{"compound": "rock-salt SrS", "space_group": "Fm-3m", "system": "on the r2SCAN+rVV10 structure", "measured": "band gap 4.32 eV (an indirect gap, at an unstated temperature)", "method": "G₀W₀@r²SCAN", "calculated VBM–CBM gap [eV]": 4.38}
{"compound": "double perovskite Sr2InNbO6", "space_group": "P21/c", "method": "RPBE", "optical permittivity ε_opt": 4.74}
{"compound": "alpha-TiPd", "measured": "TiPd (Pm-3m): volume 16.08 Å³/atom (diffraction)", "method": "PBE0", "volume [Å³ per atom]": 15.6}
{"compound": "rock-salt rubidium iodide", "space_group": "Fm-3m", "measured": "zone-centre TO phonon 75 cm⁻¹ (infrared reflectivity oscillator fit)", "method": "r²SCAN", "zone-centre transverse optical phonon frequency [cm^-1]": 74.8}
{"compound": "PdCrO2 delafossite", "method": "revPBE+D3", "volume [Å³ per atom]": 11.0}
{"compound": "columbite manganese(II) niobate", "method": "LDA", "remark": "of the electrons alone, at long wavelengths", "optical refractive index": 3.21, "birefringence": 0.208}
{"compound": "ytterbium vanadate (YbVO4)", "space_group": "I41/amd", "method": "revPBE+D3", "spin magnetic moment of Yb [μ_B]": 0.84}
{"compound": "perovskite potassium trifluoromagnesate", "system": "r2SCAN-D4 optimized structure", "measured": "electronic permittivity 1.85 (single crystal, infrared reflectivity at room temperature)", "method": "r²SCAN", "optical permittivity ε_opt": 2.03}
{"compound": "pseudo-hollandite TlCr5Se8", "method": "PBE+D3", "remark": "D3 may have made this false", "spin magnetic moment of Cr [μ_B]": 2.71}
{"compound": "thallium arsenic selenide (Tl3AsSe3)", "space_group": "R3m", "measured": "a = 9.87, c = 7.094 Å (diffraction)", "method": "r²SCAN+D3", "lattice parameter a [Å]": 9.927, "c-axis lattice parameter [Å]": 7.133}
{"compound": "germanium-I", "measured": "zone-centre LO phonon 37 meV, or 298 cm⁻¹ (300 K)", "method": "LAK", "remark": "the same as without the splitting, since it has no polar mode", "highest vibrational frequency at Γ including longitudinal-transverse optical splitting [cm^-1]": 298}
{"compound": "orpiment (As2S3)", "space_group": "P21/c", "measured": "volume 23.14 Å³/atom (diffraction)", "method": "LDA", "volume [Å³ per atom]": 20.7}
{"compound": "sphalerite zinc telluride", "measured": "bulk modulus 51 GPa (cubic ZnS type, mean cation polyhedral modulus, equals crystal's by symmetry)", "method": "vdW-DF2", "bulk modulus K [GPa]": 35}
{"compound": "inverse perovskite barium lithium fluoride", "measured": "a = 3.993 Å (298 K, powder neutron diffraction)", "method": "r²SCANh", "lattice parameter a [Å]": 3.974}
{"compound": "sigma-Ta2Al", "space_group": "P42/mnm", "method": "optB86b-vdW", "volume [Å³ per atom]": 16.9}
{"compound": "hexagonal rhenium diboride", "measured": "a = 2.9, c = 7.478 Å (hexagonal, powder)", "method": "vdW-DF-cx", "lattice parameter a [Å]": 2.900, "c-axis lattice parameter [Å]": 7.487}